DFT results

cubic PbTiO$_{3}$ (Pm-3m) (Pmmm initial structure) was studied in DFT-PBE, where its volume equals 12.6 A^3/atom. In the lab, PbTiO3 (P4mm) shows a volume of 12.67 Å³/atom (158 K, diffraction).
Within ADP (force field), alpha-Zr (P63/mmc) (-3.6% biaxial strain in the (0001) plane) is found to have a volume of 22.4 A^3/atom. In the lab, unstrained Zr (P63/mmc) shows a volume of 23.28 Å³/atom (diffraction).
Within DFT (LDA), Bi$_{2}$Sb$_{2}$S$_{3}$Te$_{3}$ (R3m) is found to have a volume of 27.7 A^3/atom.
ZrGe2O6 (C222) was studied in rigid-ion Morse (force field), where its volume equals 20.2 A^3/atom.
Within DFT-PBE, In$_{4}$NAs$_{3}$ (Cmmm) is found to have a volume of 21.1 A^3/atom.
Within DFT-PBE, GaAlPBi (Ima2) is found to have a volume of 26.5 A^3/atom.
Within RPBE, TaNbC (P3m1) is found to have a volume of 14.2 A^3/atom.
Within DFT-PBE, MgCu5O6 (P3m1) is found to have a volume of 11.7 A^3/atom.
Within DFT-r2SCAN, TiGeSi$_{2}$O$_{8}$ (Immm) is found to have a volume of 8.8 A^3/atom.
Within rigid-ion Morse (force field), spinel MnCr$_{2}$O$_{4}$ is found to have a volume of 11.0 A^3/atom. In the lab, it shows a volume of 10.72 Å³/atom (diffraction).
Within MS2, osbornite (TiN) is found to have a volume of 9.5 A^3/atom. Measurements on it find a volume of 9.49 Å³/atom (diffraction).
Within DFT-PBE, MgZnO2 (P3m1) (P3m1 order with 38% unlike pairs) is found to have a volume of 12.3 A^3/atom.